SnPbGe2Te6 [P312] | r²SCAN+rVV10 | formation energy -0.18 eV per atom
trigonal LaZrSbO6 [P312] | r²SCAN+D3(BJ)-ATM | formation energy -2.95 eV per atom
monoclinic CoAg4Sn [C2/m] | PBEsol | formation energy 0.17 eV per atom
LaRuIrGa2 [I-4m2] | r²SCAN+SOC | formation energy -0.67 eV per atom
hexagonal Mg5Si [P-62m] | r2SCAN | formation energy 0.09 eV per atom
monoclinic K2CrOCl5 [Cm] | PBEsol | formation energy -1.49 eV per atom
BaTiO3 [R-3] | RPA@r²SCAN | formation energy -3.21 eV per atom [expt.: BaTiO3 (P4mm): formation enthalpy = -1659.8 kJ/mol, or -3.4405 eV/atom (298 K)]
cubic MgZr3C [Pm-3m] | LDA | formation energy -0.37 eV per atom
tetragonal Ti2NbSn [P4/mmm] | PBEsol | formation energy -0.34 eV per atom
orthorhombic Mo2WAl9 [Fmmm] | HSE06 | formation energy -0.25 eV per atom
MgZn2P2 [P-3m1] | PBEsol+D3(BJ) | formation energy -0.38 eV per atom
triclinic InGa5P4As2 [P1] | r²SCAN+SOC (remark: doubtful: it includes the strain energy of another functional's geometry) | formation energy -0.47 eV per atom
cubic NiAu2Zn [Fm-3m] | r2SCAN | formation energy -0.09 eV per atom
monoclinic BaTi2O5 [C2] | MACE-MPA-0 (machine-learned potential) | formation energy -3.24 eV per atom
trigonal Li2GaO2F [P-3m1] | r2SCAN | formation energy -2.56 eV per atom
rhombohedral InGa2AlSb4 [R3m] | GAM | formation energy 0.00 eV per atom
rhombohedral CdSiS3 [R-3] | WC (remark: doubtful: it includes the strain energy of another functional's geometry) | formation energy -0.55 eV per atom
orthorhombic Ca2MgTe2S [Immm] | SevenNet-0 (machine-learned potential) | formation energy -1.50 eV per atom
trigonal ZrSb2O6F2 [P-3m1] | vdW-DF-cx | formation energy -1.81 eV per atom
cubic PdGaAl [F-43m] | SevenNet-0 (machine-learned potential) | formation energy -0.57 eV per atom
trigonal TaMoSSe3 [P3m1] | HSE06+D3(BJ) | formation energy -0.92 eV per atom
Ti3Ir2CuGa2Al [Amm2] | optB88-vdW | formation energy -0.68 eV per atom
hexagonal CuSnBi [P6_3mc] | WC (remark: doubtful: it includes the strain energy of another functional's geometry) | formation energy 0.08 eV per atom
rhombohedral In2Ga3AsBi4 [R3m] | MACE-MPA-0 (machine-learned potential) | formation energy 0.01 eV per atom
triclinic Ti4CoIrAl4 [P-1] | LDA (remark: doubtful: it includes the strain energy of another functional's geometry) | formation energy -0.47 eV per atom
tetragonal MgTiPt2 [P4/mmm] | r2SCAN | formation energy -0.98 eV per atom
orthorhombic Hf3Zr2TiAu3Cu3 [Cmm2] | r²SCAN+rVV10 | formation energy -0.35 eV per atom
K2CaCdBi2 [P-4m2] | PBEsol | formation energy -0.56 eV per atom
monoclinic Al2Ga2SiO8 [C2/m] | LDA (remark: doubtful: it includes the strain energy of another functional's geometry) | formation energy -2.91 eV per atom
tetragonal LaFeGe [I4_1md] | r2SCAN (remark: not the ground state) | formation energy -0.41 eV per atom
CuAu-ordered CuInS2 [P-4m2] | LDA | formation energy -0.59 eV per atom [expt.: CuInS2 (I-42d): formation enthalpy = -222 kJ/mol (give or take 0.034, from 902 to 1,110 K, by Knudsen-cell mass spectrometry)]
monoclinic InAl2Ga2PAs4 [Cm] | HSE06 | formation energy -0.51 eV per atom